Benchmark for RbCeS2 (R-3m)

Lattice constant a: calculated: GGA-PBEsol 4.163 Å | lab: 4.249 Å (293 K, diffraction); 4.246 Å (α-NaFeO2 type, X-ray diffraction); 4.252 Å (alpha-NaFeO2 type delafossite, 300 K, synchrotron x-ray and neutron powder co-refinement)
Lattice constant c: calculated: GGA-PBEsol 22.68 Å | lab: 22.8 Å (Guinier powder diffraction); 22.851 Å; 22.843 Å (powder diffraction); 22.914 Å (alpha-NaFeO2 type delafossite, 300 K, synchrotron x-ray and neutron powder co-refinement)
Volume: calculated: B1WC 29.01 Å³/atom; GGA-PBEsol 28.37 Å³/atom; SevenNet-0+D3(BJ) (machine-learned potential) 28.67 Å³/atom; HSE03 30.17 Å³/atom; BEEF-vdW 30.62 Å³/atom; PET-OMat-S (machine-learned potential) 30.24 Å³/atom; HSE 30.07 Å³/atom; r2SCAN+rVV10 29.59 Å³/atom; MACE-MPA-0 (machine-learned potential) 30.03 Å³/atom; optB86b-vdW 29.1 Å³/atom; SOGGA11 31.9 Å³/atom; r²SCAN 30.15 Å³/atom | lab: 29.77 Å³/atom (293 K, diffraction)